First-principles data

Task: estimate the MS-PBEl result for RaAuSF [P4/nmm].
Answer: calculated E_g 0.55 eV

Task: estimate the M08-HX result for AlGa₂InAs₄ [Pmm2].
Answer: calculated E_g 3.75 eV

Task: estimate the DFT (LDA) result for ZrSi2O6 [P-31m].
Answer: calculated E_g 3.83 eV

When AgAlO2 (Pna21) is measured, the band gap is 2.83 eV.
Q: What does DFT-HSE06 give for AgAlO2 [P63/mmc]?
A: The calculated E_g is 2.88 eV.

Q: What does vdW-DF-cx give for Cr3Si-type SnMo₃?
A: The calculated E_g is 0.00 eV.

Task: estimate the optB88-vdW result for enargite-type copper thiophosphate ((001) plane strained biaxially by +1.6%, remaining dimensions unchanged).
Answer: calculated E_g 0.86 eV

Task: estimate the DFT-HSE06 result for Zn₂CdMg₂Te₅ [Imm2].
Answer: calculated E_g 2.27 eV

When Ca3N2 (α, anti-bixbyite, Ia-3) is measured, the band gap is 1.55 eV.
Task: estimate the DFT-HSE06 result for Ca3N2 [C2/m].
Answer: calculated E_g 2.38 eV

Q: What does DFT-HSE06 give for InBi₂TeSe₃Cl [Cm]?
A: The calculated E_g is 1.57 eV.

Q: What does rMGGAC give for Ac2O3 [P-3m1] (at 16 GPa)?
A: The calculated E_g is 4.30 eV.

Q: What does HISS+SOC give for Al₃PSb₂ [P3m1] (using the Ga₃PSb₂ cell parameters)?
A: The calculated E_g is 0.81 eV.

Q: What does DFT-HSE06 give for ScRh3 [Pm-3m]?
A: The calculated E_g is 0.00 eV.

Task: estimate the DFT-HSE06 result for Y₄S₄TeSe [C2/m].
Answer: calculated E_g 2.63 eV

Q: What does CAM-B3LYP give for SbPSSe2 [Cm] (remark: doubtful)?
A: The calculated E_g is 3.11 eV.

Task: estimate the DFT-HSE06 result for Y4Se3S [Pm-3m].
Answer: calculated E_g 0.00 eV

Task: estimate the WC result for GaPt₂Mn [Fm3̄m].
Answer: calculated E_g 0.00 eV

Task: estimate the rVV10 result for OsHBr₆ [C2/m] (4 GPa) (remark: doubtful: the gap is so narrow that the bands may be crossed or inverted).
Answer: calculated E_g 0.03 eV

Task: estimate the DFT-HSE06 result for Lu3GaC [Pm-3m].
Answer: calculated E_g 0.00 eV

Task: estimate the DFT-r2SCAN result for ordered Sn₀.₄Ge₀.₂Si₀.₄ [R3̄m] ((0001) biaxial strain, ε = -0.8%).
Answer: calculated E_g 0.00 eV

Task: estimate the rSCAN result for B3AlP3As [Amm2] (at 4.5 GPa).
Answer: calculated E_g 0.00 eV

Task: estimate the HSE12s result for SnCuPdSc [F4̄3m].
Answer: calculated E_g 0.00 eV

As measured, SnS (Pnma) has a band gap of 1.07 eV (orthorhombic, ceramic).
Q: What does WC give for herzenbergite (tin monosulfide)?
A: The calculated E_g is 0.89 eV.

Q: What does r2SCAN+rVV10 give for CsO₃ (cesium ozonide) [P2₁] (using the RbO₃ cell parameters)?
A: The calculated E_g is 0.00 eV.

Task: estimate the TASK result for In₂CsFrS₄ [C2].
Answer: calculated E_g 4.24 eV

Q: What does LDA (VWN) give for CsMgRbF₄ [I4mm] (using the RbMgTlF₄ cell parameters)?
A: The calculated E_g is 6.24 eV.

Q: What does LDA (VWN) give for ZrHfN₂O [I4mm] (6 GPa)?
A: The calculated E_g is 1.65 eV.

Q: What does DFT-HSE06 give for Al₃AsSb₂ [P6₃mc]?
A: The calculated E_g is 0.99 eV.

Q: What does DFT-HSE06 give for TlLi₂NaI₄ [Cmmm]?
A: The calculated E_g is 3.75 eV.

Experimentally, Mg0.5Zn0.5O (alloy, P63mc) has a band gap of 4.5 eV (film).
Q: What does DFT-HSE06 give for ordered Mg₀.₅Zn₀.₅O [P4̄m2] (4.5 GPa)?
A: The calculated E_g is 3.67 eV.

Q: What does AM05 give for MnTa [Pm3̄m]?
A: The calculated E_g is 0.00 eV.

Task: estimate the DFT-HSE06 result for Cu₂HfSi₂ [I4/mmm].
Answer: calculated E_g 0.00 eV

Task: estimate the DFT-r2SCAN result for TiCdLiNaO₄ [I4̄] ((001) biaxial strain, ε = -1.5%).
Answer: calculated E_g 3.40 eV